{"compound": "GaAl₃P₂Sb₂(010) slab", "space_group": "Cm", "system": "thickness t = 8.2 Å", "method": "r2SCAN+D3(BJ)", "computed band gap [eV]": 1.30}
{"compound": "InSiO₃(11-20) slab", "space_group": "P-31m", "system": "thickness t = 9.5 Å", "method": "DFT-HSE06", "computed band gap [eV]": 3.78}
{"compound": "CsAlTe₂(100) slab", "space_group": "I4/mcm", "system": "thickness t = 13.5 Å", "method": "DFT-HSE06", "computed band gap [eV]": 2.98}
{"compound": "CuV2O6", "space_group": "P-1", "method": "SCAN0", "computed band gap [eV]": 4.63}
{"compound": "Cs2TcBr6", "system": "(110) film, about 11 Å thick (on the ordered crystal's own axes)", "method": "DFT-PBEsol", "computed band gap [eV]": 0.00}
{"compound": "Fe₂Te", "space_group": "P-3m1", "system": "2D sheet, 1 monolayer", "method": "rVV10", "computed band gap [eV]": 0.00}
{"compound": "Zr₂TiGa₂", "space_group": "P4/mbm", "method": "HISS", "computed band gap [eV]": 0.00}
{"compound": "Ta₂V₃Cu", "space_group": "R-3m", "method": "PBEsol+DMFT", "computed band gap [eV]": 0.00}
{"compound": "CaP2", "space_group": "P21/m", "method": "r2SCAN+rVV10", "computed band gap [eV]": 0.00}
{"compound": "LiAlSe₂(010) slab", "space_group": "Pna2₁", "system": "thickness t = 12.4 Å", "lab value": "bulk LiAlSe2 (Pna21): band gap 3.6 eV (powder, optical band gap)", "method": "HSEsol", "computed band gap [eV]": 3.91}
{"compound": "Fe₂PtNi", "space_group": "I4/mmm", "method": "DFT-PBEsol", "computed band gap [eV]": 0.00}
{"compound": "AuGaS₂(010) slab", "space_group": "Cc", "system": "thickness t = 16.8 Å", "method": "DFT-HSE06", "computed band gap [eV]": 2.58}